Simulation summary

Formula	Symmetry	Case	experiment	Theory	Remark	Result
orthorhombic Cd3HgS3Se	Amm2	P replacing Se, site fraction 1/4	-	HSE06	doubtful: a missing or small moment may come from starting with too little spin, or none	calculated energy separation between the highest filled and lowest empty states 0.000 eV
trigonal Zr3S3Se2Te	P3m1	P replacing Se (site 2 of 2), 12.5% P doping	-	r²SCAN+SOC	-	D(E) averaged from about 0.4 eV below to about 0.4 eV above E_F 0.137 states/eV per atom
tetragonal NbAu2(001) slab	I4/mmm	18.1 Å thin film	-	r²SCAN+SOC	-	D(E) averaged from about 0.2 eV below to about 0.2 eV above E_F 0.691 states/eV per atom
orthorhombic Fe4CoNi3B4	Amm2	-	-	MACE-MPA-0 (machine-learned potential)	-	formation energy -0.3 eV atom⁻¹
WPt2Ni	I4/mmm	(100) surface, 5.7 Å film	-	r²SCAN	-	D(E) averaged from about 0.2 eV below to about 0.2 eV above E_F 1.101 states/eV per atom
AgI	P63mc	neutral I vacancy (site 1 of 2), 32-atom cell	-	r²SCAN+D3(BJ)	doubtful: the moment doesn't fit the electron count, so bands are partly filled on this k-mesh	total spin moment per cell 0.778 μB; maximum atom-resolved spin moment 0.084 μB
orthorhombic Sc5Si2Te	Fmmm	Se replacing Te, site fraction 1/4	-	PET-OMAD-S (machine-learned potential)	-	substitutional energy -0.4 eV
tetragonal Ti5Pt4Pd(110) slab	P4/mmm	7.9 Å thin film	-	r²SCAN	-	electron work function 4.1 eV
monoclinic CuAlSSe(010) slab	Cc	15.3 Å thin film	-	MS2	doubtful: it includes the strain energy of another functional's geometry	surface formation energy 0.5 J m-2
1T-NbS2	-	Zn replacing Nb, 25% Zn doping	-	r²SCAN+D3(BJ)	-	cell length a 3.462 angstrom; lattice parameter c 5.763 angstrom; ⟨d⟩ from the doped site to its 6 NNs 2.491 angstrom; lattice volume change on a per-atom basis 3.627 %
orthorhombic Cs4H2FBr	Pmmm	-	-	PBEsol	-	K_0 14 GPa
Li2ZrO3	Cmmm	(010) surface, 9.5 Å film	bulk Li2ZrO3 (C2/c): smallest direct gap 5.5 eV (powder, UV-vis diffuse reflectance)	HSE06	-	calculated lowest direct band-gap energy E_dir 5.839 eV
MnFe2Co	Pmm2	-	-	MEAM (force field)	-	K_0 181 GPa
Sr2As	I4/mmm	(100) surface, 11.9 Å film	-	r²SCAN	-	nearest-neighbor distance averaged over all atoms 3.185 angstrom; slab thickness between the outermost nuclei 10.75 angstrom; closest atom–atom distance 2.961 angstrom
B-V2O5	C2/c	Ru substituting for V, 1 in 8	-	HSE06	-	cell length a 11.92 angstrom; lattice parameter b 4.661 angstrom; lattice parameter c 5.334 angstrom; ⟨d⟩ from the doped site to its 3 NNs 1.869 angstrom; lattice volume change on a per-atom basis 0.833 %
orthorhombic Nb2CN	Cmc21	neutral vacant Nb site, relative to the pure elements, supercell of 32 atoms	-	PBEsol	-	formation energy E_f 4.6 eV
VMo5Ge2	P-4m2	neutral O interstitial, 32-atom cell	-	PBEsol	-	D(E) averaged from about 0.4 eV below to about 0.4 eV above E_F 0.514 states/eV per atom
triclinic GaB4As2P2Sb	P1	-	-	r²SCAN	-	formation energy -0.1 eV atom⁻¹
tetragonal ScTiCu4Al2	P4/mmm	neutral vacant Sc site, relative to the pure elements, supercell of 32 atoms	-	PBEsol	-	formation energy E_f 2.8 eV
CaF2	Fm-3m	(311) surface, 4.9 Å film	CaF2 (Fm-3m): ionisation energy 11.96 eV (printed as work function, Fermi energy plus half the gap)	HSEsol	-	ionisation energy 8.1 eV
NiAgCu5	I4mm	neutral Ag vacancy, 35-atom cell	-	r²SCAN+SOC	-	D(E) averaged from about 0.4 eV below to about 0.4 eV above E_F 0.541 states/eV per atom
tetragonal MgZn3O4	I4/mmm	-	-	rigid-ion Morse (force field)	-	mean atomic volume 9 Å^3/atom
NaMgAsO4	I-4	Mo substituting for As, 1 in 5	-	r²SCAN	-	substitutional energy -0.7 eV
orthorhombic MgCoCuO4	Imma	neutral vacant Co site, 28 atoms per supercell	-	r²SCAN	-	mean outward displacement of first-shell atoms from the defect site 0.226 angstrom; max. displacement of host atoms 0.344 angstrom
monoclinic PbGeSe2	Cm	-	-	r²SCAN+rVV10	-	mean atomic volume 28 Å^3/atom
MnSnIn4S8	R3m	neutral S vacancy (next to 3 In and 1 Sn), 28-atom cell, from the pure elements	-	PBEsol	not the ground state	formation energy E_f 1.8 eV
K2CdSbH	P21/m	-	-	HSE06	-	mean atomic volume 29 Å^3/atom
monoclinic RhSbO4	P21/c	-	-	SevenNet-l3i5 (machine-learned potential)	without LO-TO splitting	highest phonon wavenumber at q = 0 (without LO–TO splitting) 680 cm-1
tetragonal Fe5Al4Si(101) slab	P4/mmm	11.0 Å thin film	-	rMS-RPBEl	doubtful: it includes the strain energy of another functional's geometry	surface formation energy 2.2 J m-2
rhombohedral Hf3ZrN3(11-20) slab	R3m	6.4 Å thin film	-	r²SCAN	-	electron work function 3.5 eV
GeSi2	I41/amd	(110) surface, 8.3 Å film, hydrogen-capped	-	r²SCAN	-	ionisation energy 5.2 eV
tetragonal MgInAl(100) slab	P4/nmm	10.8 Å thin film	-	PBEsol	-	surface formation energy 0.7 J m-2